DFT results

According to SCAN, B3 AlAs has a heat of formation of -0.61 eV per atom. Experimentally, it has a formation enthalpy of -116.3 kJ/mol (298.15 K).

According to revTPSS, B2 CoAl (space group Pm-3m) has a bulk modulus B0 of 199 GPa. As measured, it has a bulk modulus of 162 GPa.

According to vdW-DF2, Mg10Si3O14(OH)4 (space group Pnn2) has an atomic volume of 9.4 Å³/atom. Experimentally, it has a volume of 8.94 Å³/atom (diffraction).

At the HSE06 level, Na3Sn2ClF6 (space group R-3c) shows a lattice parameter a of 5.781 Å and a unit-cell parameter c of 44.119 Å. In experiments on it, a = 5.741, c = 43.503 Å (296 K, X-ray diffraction).

At the B3LYP level, Fe2MnSi (space group Fm-3m) shows an atomic volume of 13.1 Å³/atom. In experiments on Fe2MnSi (Fm-3m), the volume is 10.92 Å³/atom (diffraction).

According to PBE0, Heusler Co2VGa has a total magnetic moment per atom of 0.50 Bohr magnetons per atom. When it is measured, the saturation moment per atom is 0.48 μB (L2_1 Heusler).

At the revPBE level, β-Mg2Si shows a lattice parameter a of 6.409 Å. Measurements on it find a = 6.359 Å (cubic, powder, mechanically alloyed).

According to PBE0, δ-NaAsSe2 (structure relaxed with r2SCAN+rVV10) has a calculated energy gap of 2.31 eV. In experiments on NaAsSe2 (Pc), the band gap is 1.75 eV (powder, optical absorption edge).

At the revPBE level, alpha-BeH2 (space group Ibam) shows a lattice parameter a of 4.291 Å, a lattice parameter b of 9.148 Å and a unit-cell parameter c of 7.748 Å. Experiment gives it a = 4.16, b = 9.082, c = 7.707 Å (diffraction, on the paper's own axes).

According to optB86b-vdW, alpha-Bi2O3 has a calculated energy gap of 2.19 eV. Measurements on Bi2O3 (P21/c) find a band gap of 2.85 eV (α, monoclinic).

According to PBE, OsAl2 (space group I4/mmm) has a unit-cell parameter c of 8.342 Å. As measured, OsAl2 (I4/mmm) has a = 3.162, c = 8.302 Å.

According to r²SCAN, Y3Ga5O12 garnet (remark: of the electrons alone, at long wavelengths) has an index of refraction of 1.96 and a Δn of 0.000. In experiments on it, the refractive index is 1.91 (garnet, at 1060 nm).

According to r2SCAN+D3, layered LiCoO2 (space group R-3m) has a c33 of 249 GPa, a c44 of 74.0 GPa and a c66 of 149 GPa.

According to revTPSS, B2 TiNi has a heat of formation of -0.34 eV per atom. When it is measured, the formation enthalpy is -15.9 kcal/mol (CsCl type, 298 K).

At the LDA level, B19 TiPd (space group Pmma) shows a m_spin(Ti) of 0.00 μB.

At the LDA level, cubic Y2O3 (space group Ia-3) shows a polycrystalline shear modulus G of 67.1 GPa, an isotropic modulus of elasticity E of 177 GPa, a ν_iso of 0.316, a c11 of 233 GPa, a c12 of 123 GPa and a c13 of 123 GPa. Experiment gives it a shear modulus of 67 GPa, a Young's modulus of 175 GPa (bixbyite), a Poisson's ratio of 0.3, a C11 of 223.6 GPa (single crystal, 295 K, Brillouin spectroscopy) and a C12 of 101 GPa (cubic, single crystal, 298 K).